DFT results

ZrW3Ge2 [I4mm]; r²SCAN; product of resistivity and electron mean free path along the c direction 67.28 10⁻¹⁶ Ω m²
MgTiPd2 [#71]; PET-MAD-S 1.6 (machine-learned potential); maximum zone-centre vibrational frequency of the computational cell 287.8 cm-1
CaCdSi [Cmcm]; r2SCAN+rVV10; DOS within ~0.4 eV of EF 0.161 states/eV per atom
L12 TiPt3 [Pm-3m], -1% uniaxial strain along [111]; optB86b-vdW; volume per atom 15.1 Å³ per atom; vs experiment: unstrained TiPt3 (Pm-3m): volume = 14.80 Å³/atom (diffraction)